Calculated properties

[rev-vdW-DF2] MoO2 in Fd-3m: volume = 11 Å³/atom; vs measured: MoO2 (P21/c): volume = 10.96 Å³/atom (diffraction)
[SevenNet-0+D3(BJ) (machine-learned potential)] GaLiO₂ in P4₁2₁2: volume = 11 Å³/atom; vs measured: GaLiO2 (Pna21): volume = 10.75 Å³/atom (diffraction)
[DFT-PBEsol] Sc3GaN4 in Cmmm: volume = 11 Å³/atom
[revPBE] BaCuS₄Sn in I4mm: volume = 26 Å³/atom
[PET-OMat-S (machine-learned potential)] tetragonal KNbO₃, -0.8% equibiaxial strain in (001): volume = 14 Å³/atom; vs measured: unstrained KNbO3 (P4mm): volume = 12.98 Å³/atom (diffraction)
[PET-OMAD-S (machine-learned potential)] C₂GeSi₉ in Cm, +3% equibiaxial strain in (010): volume = 17 Å³/atom
[MACE-MPA-0 (machine-learned potential)] MgO₅Zn₄ in R3m, -1% equibiaxial strain in (101̄0): volume = 12 Å³/atom
[DFT-PBEsol] CoNd₂O₄ in Fmmm (remark: not the ground state): volume = 12 Å³/atom
[DFT-PBEsol] Mn₃Sn₂V₃ in Pm: volume = 14 Å³/atom
[EAM (force field)] Al₇Pt₃ in Im3̄m: volume = 17 Å³/atom
[SevenNet-0+D3(BJ) (machine-learned potential)] Hf3S4Se2 in P-3m1: volume = 22 Å³/atom
[DFT (LDA)] Ga₂NiRu in P4/mmm: volume = 12 Å³/atom
[DFT-r2SCAN] NbO₆RuSr₂ in I4/m, +1.6% equibiaxial strain in (001): volume = 13 Å³/atom
[SevenNet-0 (machine-learned potential)] PdAgCu2 in P4/mmm: volume = 14 Å³/atom
[PBE+D3(BJ)] HfVSSe3 in P3m1: volume = 21 Å³/atom
[PET-OMAD-S (machine-learned potential)] rock-salt CZr: volume = 13 Å³/atom; vs measured: volume = 12.98 Å³/atom (298 K, diffraction)
[PET-OMAD-S+D3(BJ) (machine-learned potential)] Cu₄OS in P4̄3m, -2% uniaxial deformation along [111]: volume = 15 Å³/atom
[DFT-PBEsol] GePd₄Si₃ in R3: volume = 14 Å³/atom
[DFT-r2SCAN] C₂HfW in R3̄m, +1.2% equibiaxial strain in (112̄0): volume = 11 Å³/atom
[PET-MAD-S 1.6 (machine-learned potential)] Ge₂SiSn in R3m, -2.4% uniaxial deformation along [0001]: volume = 25 Å³/atom
[DFT-PBEsol] O₆RuSr₂Ti in I4/m (remark: doubtful): volume = 12 Å³/atom
[DFT-PBE] L10 MnPd in P4/mmm (remark: not the ground state): volume = 15 Å³/atom; vs measured: volume = 14.84 Å³/atom (diffraction)
[DFT-PBEsol] NiRu₃ in Pmmm, under 2.5 GPa pressure: volume = 13 Å³/atom
[DFT-PBEsol] HfO₈Ti₂V in Cmmm, -1.6% uniaxial deformation along [100]: volume = 11 Å³/atom
[DFT-PBEsol] PtSi₄Ti₃ in Pm, +3% equibiaxial strain in (001): volume = 15 Å³/atom
[MACE-MPA-0 (machine-learned potential)] NiPdPt₂Si₄ in Pm, -0.75% equibiaxial strain in (001): volume = 14 Å³/atom
[DFT-PBEsol] LaC6 in P63/mmc: volume = 11 Å³/atom
[PBE+U] Al₁₄Ca₁₂Gd in C2/m: volume = 26 Å³/atom
[GFN1-xTB (tight binding)] MoS₂Se₂W in R3m, under 1 GPa pressure: volume = 18 Å³/atom
[DFT-PBE] Ge₃Pd₆Si₃Ti in P3m1 (remark: not the ground state): volume = 16 Å³/atom
[DFT-PBE] BaHf₂O₆Sr in P4/mmm: volume = 14 Å³/atom
[SevenNet-0 (machine-learned potential)] Ag5CuSn2 in Pm, +3% uniaxial strain along [100]: volume = 19 Å³/atom